DFT results

crystal, space group, functional, result, experiment
Al2MnTe4, No. 111, r2SCAN+rVV10, maximum spin moment within an atomic sphere 4.35 Bohr magnetons, -
As2CuF8, No. 12, r2SCAN+U+rVV10, maximum spin moment within an atomic sphere 0.76 Bohr magnetons, -
AlB2Cr2, No. 127, r2SCAN, maximum spin moment within an atomic sphere 0.48 Bohr magnetons; average spin splitting within 1 eV below the valence band maximum 0.056 eV; average spin splitting in the lowest 1 eV of unoccupied states 0.051 eV; highest degree of spin polarisation of an electric current 6 %; energy change from the most favourable altermagnetic order to the most favourable competing order 4.0 meV per magnetic atom, -
CCoMgRh2, No. 123, r2SCAN, maximum spin moment within an atomic sphere 1.34 Bohr magnetons, -
ScCoPdZn, F-43m, r2SCAN, maximum spin moment within an atomic sphere 1.44 Bohr magnetons, -
Ge2KO9V3, No. 194, r2SCAN+U, maximum spin moment within an atomic sphere 1.49 Bohr magnetons; energy change from the most favourable altermagnetic order to the most favourable competing order -3.0 meV per magnetic atom, -
IrSn2Ti6, No. 189, r2SCAN, maximum spin moment within an atomic sphere 0.96 Bohr magnetons, -
SnTa2V, No. 40, r2SCAN, maximum spin moment within an atomic sphere 1.07 Bohr magnetons; energy change from the most favourable altermagnetic order to the most favourable competing order -26 meV per magnetic atom, -
FMnNbO3, No. 11, r2SCAN+U, maximum spin moment within an atomic sphere 4.11 Bohr magnetons, -
CsO6RhTe, No. 149, r2SCAN, maximum spin moment within an atomic sphere 0.87 Bohr magnetons, -
Cd2Cl9Cs3Pu, No. 164, r2SCAN+U, maximum spin moment within an atomic sphere 5.18 Bohr magnetons, -
FeGa2Zr6, No. 189, r2SCAN, maximum spin moment within an atomic sphere 1.37 Bohr magnetons, -
La2Co2AlC, Immm, r2SCAN, maximum spin moment within an atomic sphere 0.72 Bohr magnetons, -
CCo2GeSiY2, No. 8, r2SCAN, maximum spin moment within an atomic sphere 0.69 Bohr magnetons, -
In3Ti7Zn2, No. 69, r2SCAN, maximum spin moment within an atomic sphere 0.99 Bohr magnetons, -
Ir2MnW, No. 139, r2SCAN, maximum spin moment within an atomic sphere 3.34 Bohr magnetons, -
Fe6Ge6Ti, No. 191, r2SCAN, maximum spin moment within an atomic sphere 2.51 Bohr magnetons; energy change from the most favourable altermagnetic order to the most favourable competing order -306 meV per magnetic atom, "ordered moment 1.68 μB (for Fe, 2 K, powder neutron diffraction)"
InMoO6Sn, No. 102, r2SCAN+U, maximum spin moment within an atomic sphere 0.56 Bohr magnetons; average spin splitting within 1 eV below the valence band maximum 0.054 eV; average spin splitting in the lowest 1 eV of unoccupied states 0.098 eV; energy change from the most favourable altermagnetic order to the most favourable competing order 4.6 meV per magnetic atom, -
Ba3SrFe2O9, P-3m1, r2SCAN+U, maximum spin moment within an atomic sphere 2.76 Bohr magnetons, -
Sc3Ti, No. 194, r2SCAN, maximum spin moment within an atomic sphere 1.39 Bohr magnetons, -
CoMg2Y, No. 63, r2SCAN, maximum spin moment within an atomic sphere 1.50 Bohr magnetons, -
CrIn2O8W, No. 65, r2SCAN+U, maximum spin moment within an atomic sphere 1.77 Bohr magnetons, -
Co6LaY2, No. 191, r2SCAN, maximum spin moment within an atomic sphere 1.66 Bohr magnetons; energy change from the most favourable altermagnetic order to the most favourable competing order -244 meV per magnetic atom, -
YMnFeP2, I-4m2, r2SCAN, maximum spin moment within an atomic sphere 2.65 Bohr magnetons, -
Cl6In2Nb, No. 14, r2SCAN+rVV10, maximum spin moment within an atomic sphere 0.61 Bohr magnetons; energy change from the most favourable altermagnetic order to the most favourable competing order -6.1 meV per magnetic atom, -
Fe3Pt5, No. 65, r2SCAN, maximum spin moment within an atomic sphere 3.48 Bohr magnetons, -
Cr2Rh3, I4/mmm, r2SCAN, maximum spin moment within an atomic sphere 2.74 Bohr magnetons, -
KLiFeCl4, P21, r2SCAN+U+rVV10, maximum spin moment within an atomic sphere 3.56 Bohr magnetons; average spin splitting within 1 eV below the valence band maximum 0.022 eV; average spin splitting in the lowest 1 eV of unoccupied states 0.012 eV; energy change from the most favourable altermagnetic order to the most favourable competing order 0.2 meV per magnetic atom, -
TaCo2Cu, P4/mmm, r2SCAN, maximum spin moment within an atomic sphere 0.50 Bohr magnetons, -
As2CrCsO7, No. 14, r2SCAN+U, maximum spin moment within an atomic sphere 2.43 Bohr magnetons; energy change from the most favourable altermagnetic order to the most favourable competing order -0.4 meV per magnetic atom, -
C5Ca4Co3, No. 2, r2SCAN, maximum spin moment within an atomic sphere 1.48 Bohr magnetons, -
AuHf2NTi, No. 123, r2SCAN, maximum spin moment within an atomic sphere 0.48 Bohr magnetons, -